[DFT-LDA] H2CdO2 in Cm, +3% biaxial strain in the (001) plane: calculated band gap = 1.6 eV; vs experiment: H2CdO2 (P-3m1): band gap 4.45 eV (nanostructure, 40 nm, optical absorption)
[HSE06 hybrid DFT] LuSeF in P4/nmm: calculated band gap = 2.0 eV
[r2SCANh] ordered Ge0.25Si0.75 in No. 115, +2.4% uniaxial strain along [100], other dimensions held: calculated band gap = 1.0 eV
[rev-vdW-DF2] Mg2CdO3 in No. 164: calculated band gap = 2.1 eV